First-principles data

YScCu2 [P4/mmm] by PET-MAD-S 1.6 (machine-learned potential) -> volume 18.9 Å³/atom
thortveitite-type cadmium pyrovanadate by GGA-PBE -> volume 14.6 Å³/atom; vs expt.: Cd2V2O7 (P-1): volume 12.79 Å³/atom (296 K, diffraction)
rutile HfO2 [P42/mnm] by GGA-PBE -> volume 12.9 Å³/atom; vs expt.: HfO2 (P21/c): volume 11.53 Å³/atom (diffraction)
C2FeNiO6 [#148] by GGA-PBEsol -> volume 9.1 Å³/atom
defect chalcopyrite cadmium gallium selenide by r²SCAN -> volume 26.1 Å³/atom; vs expt.: volume 25.28 Å³/atom (diffraction)
AlBAs2 [R3m] by SevenNet-l3i5 (machine-learned potential) -> volume 18.9 Å³/atom
Si2CGe [Pmn21] by MACE-MPA-0 (machine-learned potential) -> volume 14.7 Å³/atom
ordered ZrSi1.25Ge0.75 [#8] by GGA-PBEsol -> volume 16.9 Å³/atom
Co4Ge4HfZr [#65] by GGA-PBEsol -> volume 14.2 Å³/atom
Mo2S6W [#8] by CHGNet 0.3.0+D3(BJ) (machine-learned potential) -> volume 17.4 Å³/atom
MoNTa [#129] by GGA-PBEsol -> volume 12.2 Å³/atom; vs expt.: volume 12.34 Å³/atom (diffraction)
MoS2Se2W [#6] by rev-vdW-DF2 -> volume 19.2 Å³/atom
CGeSi2Sn [#8] by GGA-PBEsol -> volume 18.2 Å³/atom
tetragonal platinum(II) sulfide by GGA-PBEsol -> volume 18.3 Å³/atom; vs expt.: volume 18.36 Å³/atom (diffraction)
Au2Ca2Pb [#127] by PET-OMat-S (machine-learned potential) (remark: doubtful: it relaxed to a cell whose proportions differ from the given one's by over 8%) -> volume 25.5 Å³/atom; vs expt.: volume 24.72 Å³/atom (293 K, diffraction)
B2K3Nb3O12 [#189] by GGA-PBEsol -> volume 13.1 Å³/atom; vs expt.: volume 13.29 Å³/atom (diffraction)